{"compound": "hexagonal Sc6VTe2", "space_group": "#189", "method": "r2SCAN+rVV10", "remark": "doubtful: it includes the strain energy of another functional's geometry", "formation energy [eV per atom]": -0.63}
{"compound": "rhombohedral TiGePTe2", "space_group": "#160", "method": "DFT (LDA)", "volume [Å³ per atom]": 22.2}
{"compound": "spinel lithium tetrachlorozincate", "method": "DFT-PBEsol", "formation energy [eV per atom]": -1.59}
{"compound": "(110)-oriented orthorhombic ZrTiGe2Si2 surface", "space_group": "#22", "system": "film 4.3 angstroms in thickness", "method": "DFT-PBEsol", "work function [eV]": 4.31}
{"compound": "CuPt-ordered InGaAs2", "space_group": "R3m", "system": "(11-20) surface, 4.2 Å film", "method": "RPBE", "remark": "doubtful: it includes the strain energy of another functional's geometry", "surface energy [J/m²]": 0.29}
{"compound": "tetragonal MgHf2N3I", "space_group": "#123", "system": "Bi incorporated on the Mg sublattice (BiMg), 1/4 substitution", "method": "DFT-PBE", "density of states within about 0.4 eV of the Fermi level [states/eV per atom]": 0.255}
{"compound": "monoclinic lanthanum pentaphosphide (LaP5)", "space_group": "#11", "method": "DFT-PBEsol", "lattice constant a [Å]": 4.630, "lattice constant b [Å]": 9.609, "lattice constant c [Å]": 5.634, "lab value": "a = 4.885, b = 9.673, c = 5.577 Å (diffraction, on the paper's own axes)"}
{"compound": "(10-10)-oriented hexagonal ThRh2 surface", "space_group": "#194", "system": "film 16.2 angstroms in thickness", "method": "DFT-PBEsol", "density of states within about 0.2 eV of the Fermi level [states/eV per atom]": 0.570}